{"compound": "Ni2B", "space_group": "I4/mcm", "system": "Cl substitutional on B, 1 in 8", "method": "DFT-PBEsol", "N(E) within ~0.4 eV of E_F [states/eV per atom]": 0.607}
{"compound": "IrNiCu2(110) slab", "space_group": "P4mm", "system": "5.5 Å film", "method": "DFT-HSE06", "remark": "doubtful: it includes the strain energy of another functional's geometry", "surface formation energy [J m⁻²]": 2.09}
{"compound": "Rb2NaCuF6", "space_group": "Fm-3m", "system": "Cd substitutional on Cu, 1 in 4", "method": "DD-r2SCANH", "computed maximum bandgap in the neighbourhood of the Fermi energy [eV]": 4.241, "computed electronic gap between occupied and empty levels [eV]": 0.000, "total magnetic moment per cell [μ_B]": 5, "max. atomic spin moment m_s [μ_B]": 1.348}
{"compound": "Mn2AgAuCu2Al2", "space_group": "P-4m2", "method": "AM05", "net magnetic moment μ [Bohr magnetons per atom]": 0.90}
{"compound": "WCo(11-20) slab", "space_group": "R-3m", "system": "8.0 Å film", "method": "DFT (LDA)", "electron work function [eV]": 4.47}
{"compound": "Y3CuO", "space_group": "Cmcm", "system": "neutral antisite Y on the Cu sublattice, 30-atom cell", "method": "r2SCAN+rVV10", "N(E) within ~0.4 eV of E_F [states/eV per atom]": 0.745}
{"compound": "NaSrRhF6", "space_group": "P312", "system": "neutral F-site vacancy, 27-atom cell, from the pure elements", "method": "DFT-PBEsol", "formation energy E_f [eV]": 4.42}
{"compound": "In3GaN4", "space_group": "P-4m2", "method": "DFT-HSE06", "computed maximum bandgap in the neighbourhood of the Fermi energy [eV]": 0.875, "computed electronic gap between occupied and empty levels [eV]": 0.875}
{"compound": "Co3Zn", "space_group": "P4/mmm", "system": "(110) surface, 5.3 Å film", "method": "PBEsol+DMFT", "highest long-lived on-site d-electron moment in the paramagnetic (PM) phase [μ_B]": 1.540, "largest instantaneous d-electron local moment [μ_B]": 1.853, "mass enhancement m*/m": 4.313}
{"compound": "Cs2RhBr5", "space_group": "P4/mmm", "method": "DFT-PBEsol", "N(E) within ~0.4 eV of E_F [states/eV per atom]": 0.959}
{"compound": "Sc3Hf5N8", "space_group": "R-3m", "system": "neutral Sc-site vacancy, 32-atom cell", "method": "DFT-PBEsol", "N(E) within ~0.4 eV of E_F [states/eV per atom]": 0.200}
{"compound": "Ti2NbSi2", "space_group": "P4/mbm", "system": "Mn substituting for Ti, 1 in 12", "method": "DFT (LDA)", "remark": "doubtful: it includes the strain energy of another functional's geometry", "energy of substitution [eV]": 2.03}
{"compound": "LiCaCoH6", "system": "(110) film, about 9 Å thick, with Br for the outermost H", "method": "DFT-r2SCAN", "N(E) within ~0.2 eV of E_F [states/eV per atom]": 0.101}
{"compound": "Cu2ZnGeS2Se2", "space_group": "Fmm2", "system": "neutral antisite Cu on the S sublattice, 40-atom cell", "observed": "Cu2ZnGeS2Se2 (alloy, I-4): band gap = 1.69 eV (film, external quantum efficiency edge)", "method": "DFT-HSE06", "computed maximum bandgap in the neighbourhood of the Fermi energy [eV]": 0.573, "computed electronic gap between occupied and empty levels [eV]": 0.573, "total magnetic moment per cell [μ_B]": 1, "max. atomic spin moment m_s [μ_B]": 0.140}
{"compound": "LiBiF4", "space_group": "I41/a", "system": "S substituting for F, 1 in 16", "method": "r2SCAN+D4", "energy of substitution [eV]": 5.33}
{"compound": "WSnS4", "system": "nanosheet", "method": "DFT-HSE06", "remark": "doubtful", "N(E) within ~0.4 eV of E_F [states/eV per atom]": 0.262}